Formula, Space group, Case, Theory, Remark, Result, experimental value
Nb2CAl MAX phase, P63/mmc, -, DFT (r2SCAN), without LO-TO splitting, highest phonon wavenumber at q = 0 (without LO–TO splitting) 633 cm⁻¹, -
InN4Sc2Y, I4/mmm, strained +2.25% in shear between [110] and [001], r2SCAN+rVV10, -, calculated minimum direct band gap 1.023 eV, -
4H-SiC, P63mc, started as P63mc (form 2), GFN1-xTB (tight binding), -, calculated minimum direct band gap 3.118 eV, "SiC (3C, F-43m): smallest direct gap = 5.8 eV (X5v-X1c critical point transition, assigned with band calculation, reflectivity)"
Ba2O6TiZr, P4/mmm, (110) plane strained biaxially by -2.4%, DFT-PBE, -, average volume per atom 13.7 A^3/atom, -
Te2W, -, "sheet, +0.8% in-plane uniaxial strain perpendicular to the shortest lattice vector", DFT-PBEsol, -, ⟨d_NN⟩ 2.708 Å; height difference Δz between the highest and lowest atoms 3.612 Å; minimum distance from W to its nearest neighbors 2.708 Å; maximum distance from W to its first-shell neighbors 2.713 Å; lateral strain ε_lat (in-plane) -0.111 %, -
InLiTe2, Fd-3m, -, DFT-PBEsol, -, density 5.980 g cm⁻³; ⟨d_NN⟩ 2.967 Å; unit cell dimension a 11.88 Å, "InLiTe2 (tetragonal, I-42d): density = 4.87 g/cm³"
N3Ti2Zr, I4/mmm, (001) plane strained biaxially by +1%, LDA (VWN), -, calculated E_g 0.00 eV, -
ordered Ba0.8Ca0.2O, I4/mmm, -, rigid-ion Morse (force field), -, elastic constant C44 19.45 GPa, -
MoNb3S8, Cm, (100) plane strained biaxially by +2.4%, DFT (LDA), -, D(E) averaged from about 0.4 eV below to about 0.4 eV above E_F 0.536 states/eV per atom, -
Al2InN3, P3m1, -, DFT-PBEsol, -, density 4.835 g cm⁻³; ⟨d_NN⟩ 1.922 Å; unit cell dimension a 3.229 Å; c-axis lattice parameter 8.018 Å; mean distance d_avg of the 4 nearest atoms from the Al site 1.935 Å, -
SiZr, Cmmm, -, DFT-PBE, -, calculated E_g 0.00 eV, "SiZr (B27, Pnma): band gap = 0 eV (metallic, no gap)"
AgCu2Sn, Pmm2, -, MACE-MPA-0 (machine-learned potential), -, bulk elastic modulus 87 GPa, -
ordered Sn0.625Si0.375, P3m1, (0001) plane strained biaxially by +1.5%, DFT-PBEsol, -, unit cell dimension a 4.361 Å; c-axis lattice parameter 14.16 Å; density 4.824 g cm⁻³; ⟨d_NN⟩ 2.599 Å; minimum distance from Sn to its nearest neighbors 2.611 Å; maximum distance from Sn to its first-shell neighbors 2.828 Å, -
HfNbO4, P-4m2, under 20 GPa pressure, SevenNet-0 (machine-learned potential), -, average volume per atom 10.1 A^3/atom, -
In3N8V3, Pm, (001) plane strained biaxially by +1.2%, DFT-PBE, doubtful, hole eff. mass (directional harmonic avg.) 1.683 m_0, -
LiNa3S4Zn2, Imm2, +0.8% strain applied along the [100] axis, DFT-PBEsol, doubtful, hole eff. mass (directional harmonic avg.) 1.150 m_0, -
Na2Bi2O3Se, Imm2, -, PBE+D3(BJ), -, calculated E_g 1.53 eV, -
cubic AlLaO3, -, -3% strain applied along the [001] axis, PET-OMat-S (machine-learned potential), -, average volume per atom 10.9 A^3/atom, unstrained AlLaO3 (Pm-3m): volume = 11.11 Å³/atom (diffraction)
C6GeSi5, P3m1, -, DFT-PBEsol, -, Hill-averaged shear modulus G_H 179.5 GPa; Young's modulus (Voigt–Reuss–Hill average) 421.6 GPa; elastic constant C11 477.7 GPa; elastic constant C12 112.4 GPa; elastic constant C13 58.93 GPa, -
ordered Cd0.2Zn0.8O, I-4m2, -, DFT (r2SCAN), -, density 5.945 g cm⁻³; ⟨d_NN⟩ 2.000 Å; unit cell dimension a 3.280 Å; c-axis lattice parameter 23.56 Å; mean distance d_avg of the 4 nearest atoms from the Cd site 2.192 Å, -
GaLaO4Sr, I4mm, (110) plane strained biaxially by -0.75%, PET-OMat-S+D3(BJ) (machine-learned potential), -, energy difference ΔE with respect to the unstrained lattice 1.270 meV per atom; avg. in-plane stress (+ = tension) -2.074 GPa, -
GeN8Si2SnZn4, P1, -1% strain applied along the [100] axis, DFT (LDA), -, calculated E_g 2.08 eV, -
stannite Cu2HgSiTe4, I-42m, -, WC, -, Hill-averaged shear modulus G_H 20.04 GPa; Young's modulus (Voigt–Reuss–Hill average) 53.46 GPa; elastic constant C11 72.42 GPa; elastic constant C12 45.79 GPa; elastic constant C13 45.12 GPa; elastic constant C33 66.25 GPa, -
GeSb2Te4, R3m, -, hybrid DFT (HSE06), -, calculated E_g 0.41 eV, -
WZ AsGa, -, -1.6% strain applied along the [1-100] axis, DFT-PBEsol, -, average volume per atom 22.8 A^3/atom, unstrained AsGa (F-43m): volume = 22.59 Å³/atom (diffraction)
perovskite F3KZn, -, -2% strain applied along the [001] axis, GW (G0W0@PBE), -, calculated minimum direct band gap 8.976 eV, -
KLaNbO6Ru, F-43m, -, vdW-DF-cx, doubtful, magnetic moment per atom 0.00 μ_B/atom, -
GaInSeTe, R3m, -, PBEsol+D3(BJ), without LO-TO splitting, highest phonon wavenumber at q = 0 (without LO–TO splitting) 261 cm⁻¹, -
BiSb, P21/m, "-3% uniaxial strain along [001], other dimensions held", DFT (r2SCAN), -, calculated E_g 0.00 eV, -
BrCdS2Sb, C2/m, -, DFT (r2SCAN), -, mean distance d_avg of the 5 nearest atoms from the Sb site 2.744 Å, -
HgZnSe2, P3m1, at 1 GPa, SevenNet-l3i5 (machine-learned potential), without LO-TO splitting, highest phonon wavenumber at q = 0 (without LO–TO splitting) 194 cm⁻¹, -
Fe4Co3, R-3m, at 2.5 GPa, DFT-PBE, -, volume strain ε_V -1.310 %, -